First-principles data

Experimentally, Sr2NdBiO6 (P21/c) has a volume of 15.40 Å³/atom (diffraction). When Sr2NdBiO6 (P21/c) is calculated with DFT-r2SCAN, the cell volume per atom is 15.6 Å³/atom.
When ZnInGeAs3 (Cm) is calculated with DFT-r2SCAN, the cell volume per atom is 24.5 Å³/atom.
When Rh2NbGa (Fm-3m) is calculated with DFT-r2SCAN, the cell volume per atom is 15.0 Å³/atom.
In the lab, KNbO3 (Amm2) shows a volume of 12.94 Å³/atom (diffraction). We ran DFT-r2SCAN on KNbO3 (Amm2) and found that its cell volume per atom is 13.0 Å³/atom.
We ran DFT-r2SCAN on La2Au3Al4Ge (P4mm) and found that its cell volume per atom is 20.8 Å³/atom.
Measurements on CaGeO3 (Pnma) find a volume of 10.32 Å³/atom (diffraction). When tetragonal garnet CaGeO3 is calculated with DFT-HSE06, the cell volume per atom is 12.2 Å³/atom.
When YRu2O6 (P-31m) is calculated with DFT-r2SCAN, the cell volume per atom is 12.4 Å³/atom.
We ran DFT-HSE06 on K2Cd3GeP4 (Cm) and found that its cell volume per atom is 25.4 Å³/atom.
When KZn4Sb3O12 (R3) is measured, the volume is 12.44 Å³/atom (293 K, diffraction). When KZn4Sb3O12 (R3) is calculated with DFT-HSE06, the cell volume per atom is 12.6 Å³/atom.
When CuCo2(PO4)2 (P21/c) is calculated with r2SCAN+U, the cell volume per atom is 12.3 Å³/atom.
We ran DFT-r2SCAN on TiV6Cr (Pm-3) and found that its cell volume per atom is 13.8 Å³/atom.
We ran DFT-r2SCAN on cubic perovskite SrFeO3 (Pm-3m) and found that its cell volume per atom is 11.2 Å³/atom.
Experiment gives Rb4Hf3S14 (C2/c) a volume of 26.11 Å³/atom (153 K, diffraction). When Rb4Hf3S14 (C2/c) is calculated with r2SCAN+rVV10, the cell volume per atom is 26.1 Å³/atom.
We ran DFT-r2SCAN on Nb3GaC (Cmcm) and found that its cell volume per atom is 14.9 Å³/atom.
As measured, KAu(SO4)2 (C2/c) has a volume of 13.87 Å³/atom (diffraction). When KAu(SO4)2 (C2/c) is calculated with r2SCAN+rVV10, the cell volume per atom is 13.4 Å³/atom.
We ran DFT-r2SCAN on V3Cr2B6 (Cmmm) and found that its cell volume per atom is 8.3 Å³/atom.